Crystal	Symmetry	observed	Method	Result
K2O	Pnma	-	HSE	theoretical direct gap Eg^dir 3.83 eV
phenacite (Be2SiO4)	-	band gap 8.5 eV (single crystal, 300 K, estimate from VUV reflection and luminescence excitation spectra)	HSE	theoretical direct gap Eg^dir 7.95 eV
CaSnGeO5	C2/c	-	HSE	theoretical direct gap Eg^dir 4.54 eV; density 5.00 g/cm3; formation energy ΔEcp relative to the most competing phases -16 meV atom⁻¹
B2SeS	No. 186	-	HSE	theoretical direct gap Eg^dir 3.81 eV